formula	symmetry	system	method	result	measured
ordered W₀.₅Mo₀.₅Se₂	P6̄m2	(0001) plane strained biaxially by +1.5%, remaining dimensions unchanged	GFN1-xTB (tight binding)	direction-averaged hole mass mh (harmonic mean) 0.635 mₑ; strain energy Es 4.754 meV atom⁻¹; average of the two in-plane principal stresses (tension taken as positive) 2.546 GPa	-
WVSSe₃	P3m1	lattice fixed to that of NbWSSe₃	rev-vdW-DF2	DOS near EF (about ±0.2 eV) 0.350 states/eV per atom; spin polarisation near the Fermi level -49.25 %; largest local spin magnetic moment μ_spin 0.751 μ_B	-
cubic strontium titanate	Pm3̄m	-	MACE-MPA-0 (machine-learned potential)	Hill shear modulus 108.2 GPa; Young's modulus (Voigt–Reuss–Hill average) 269.0 GPa; elastic tensor component C11 313.9 GPa; elastic tensor component C12 103.9 GPa; elastic tensor component C44 110.5 GPa; Poisson's ratio from the Hill-averaged bulk and shear moduli 0.242	shear modulus 116.78 GPa (perovskite, 298 K, Hill average of single-crystal elastic constants, ultrasonic pulse), Young's modulus 285 GPa, C11 318.1 GPa (single crystal, 293 K, ultrasonic), C12 105 GPa (cubic), C44 127 GPa (cubic), Poisson's ratio 0.226 (perovskite, 298 K, Hill average of single-crystal elastic constants, ultrasonic pulse)
Ni₃CoSi₈	C2/m	uniaxial strain ε = +1% along [010]	DFT (PBE)	DOS near EF (about ±0.4 eV) 0.195 states/eV per atom	-
BiLi₃S₃	R3c	-	DFT (PBEsol)	unit-cell edge length a 10.78 angstrom; c 8.052 angstrom; ρ 4.010 g/cc; mean nearest-neighbour (NN) spacing 2.427 angstrom; minimum first-shell distance around S 2.402 angstrom; maximum first-shell S–neighbour separation r_max 2.577 angstrom	-
baddeleyite-type NbNO	P21/c	-	HSE06@PBE	calculated band gap 3.05 eV	NbNO (P21/c): band gap 2.1 eV (film)
hcp gold	-	-	PBEsol+D3	calculated band gap 0.00 eV	Au (Fm-3m): band gap 0 eV (a metal, no gap)
cubic SrSnO3	Pm-3m	on the lattice of BaSnO3	DFT (PBE)	CBM effective mass 0.17 mₑ	-